Simulation summary

orthorhombic ZnSnCdO$_3$ (Pmm2) was studied in PBEsol, where its hole effective mass m$_h$* harmonically averaged over directions equals 0.948 m0. Within PBE+D3(BJ), orthorhombic silver difluoride is found to have an electronic DOS in a window of about ±0.4 eV centered on the Fermi energy of 0.534 states/eV per atom. trigonal Ni$_9$Fe$_2$Mn (P$\bar{3}$m1) was studied in PET-OMat-S (machine-learned potential), where its atomic volume equals 11.1 A^3/atom. CuAlO2 (Pna21) (+3% biaxial strain in the (010) plane) was studied in PBEsol, where its m$_e$* equals 0.73 m0. Within LAK, orthorhombic ordered Hf$_{0.75}$Ti$_{0.25}$O$_2$ (Pmm2) is found to have a calculated lowest direct band-gap energy E$_{dir}$ of 3.268 eV. HfNbN2 (Cm) was studied in PET-OMAD-S (machine-learned potential), where its E$_f$ equals -1.57 eV/atom. hexagonal GaInSc$_2$Se$_6$ (P$\bar{6}$m2) was studied in MACE-MPA-0 (machine-learned potential), where its bulk modulus B$_0$ equals 55 GPa. hexagonal Hf$_3$Sn$_3$P$_5$N$_3$ (P$\bar{6}$) was studied in r²SCAN, where its atomic volume equals 23.4 A^3/atom. tetragonal TaTi$_4$C$_5$ (I4/mmm) was studied in WC, where its electronic DOS in a window of about ±0.2 eV centered on the Fermi energy equals 0.219 states/eV per atom. Within SevenNet-l3i5 (machine-learned potential), tetragonal ordered Zr$_{0.5}$Ti$_{0.5}$O$_2$ (P$\bar{4}$m2) is found to have an atomic volume of 10.9 A^3/atom. monoclinic ordered Sn$_{0.1}$Ge$_{0.8}$Si$_{0.1}$ (Cm) (under biaxial strain of -1.5% in the (001) plane) was studied in SevenNet-0 (machine-learned potential), where its atomic volume equals 24.1 A^3/atom. Measurements on MnNi2Sb (Fm-3m) find a volume of 13.50 Å³/atom (diffraction). Within WC, L21 MnNi$_2$Sb is found to have an atomic volume of 13.3 A^3/atom.